compound & case & theory & calculated lowest direct bandgap [eV] & measured \\
\hline
cubic perovskite LaAlO3 & +3% strain applied along the [110] axis & PBEsol & 3.183 & unstrained LaAlO3 (R-3c): band gap = 5.6 eV (single crystal, optical measurement) \\